formula & space group & system & functional & remark & result & experimental value \\
\hline
Ti₅WC₃ & No. 8 & under +3.38% shear between [010] and [100] & PBEsol & - & electronic density of states near the Fermi level (within about 0.2 eV) 0.625 states/eV per atom; energy difference ΔE with respect to the unstrained lattice 5.676 meV/atom; σ_shear 4.152 GPa & - \\
HfSiN₂O & No. 4 & in the unit cell of GeSiN₂O & PBE & doubtful & average electron effective mass 2.28 m0 & - \\
ordered Sn₀.₅Ge₀.₅S & No. 166 & - & PBEsol & - & formation enthalpy -0.37 eV per atom & - \\
SnGeC14 & Imm2 & - & GFN1-xTB (tight binding) & - & average electron effective mass 0.74 m0 & - \\
B2 RbCl & - & +3.6% [110] uniaxial strain & PBEsol & - & mass per unit volume 3.358 g/cm³; average nearest-neighbour interatomic distance 3.329 Å; shortest Cl–X distance (X in the first shell) 3.329 Å; first-shell Cl bond distance (max.) 3.447 Å; mean lateral strain ε_lat -0.882 % & unstrained RbCl (cubic, Fm-3m): density = 2.8 g/cm³ (given as specific gravity) \\
delta-WN & P-6m2 & - & LAK & - & electronic density of states near the Fermi level (within about 0.2 eV) 0.518 states/eV per atom; mean magnitude of the group velocity on the Fermi surface 7.042 10⁵ m/s & - \\
SnGeSi₄ & No. 44 & biaxial ε∥ = -1.5%, (001) plane & GFN1-xTB (tight binding) & without LO-TO splitting & ω_max(Γ) 471 cm⁻¹ & - \\
Cd₃Ga₂Ge₃C₂ & No. 187 & P = 3 GPa & PBEsol & - & theoretical band gap 0.00 eV & - \\
B2 IrAl & No. 221 & P = 2 GPa & vdW-DF-C09 & - & V/N 13.4 Å3/atom & - \\
CsGeI₂Br & No. 47 & biaxial ε∥ = +1.6%, (001) plane & SevenNet-0 (machine-learned potential) & - & V/N 41.5 Å3/atom & - \\
BiSbTe₃ & - & two-dimensional structure, biaxial in-plane strain ε = +0.75% & PBEsol & - & average nearest-neighbour interatomic distance 3.030 Å; out-of-plane distance between the outermost atoms 7.406 Å; shortest Sb–X distance (X in the first shell) 2.967 Å; first-shell Sb bond distance (max.) 3.182 Å & - \\
cubic Li₃Sb & - & - & HSE06@PBE & - & theoretical min. direct gap 2.996 eV & Li3Sb (Fm-3m): smallest direct gap = 3.1 eV (film, optical) \\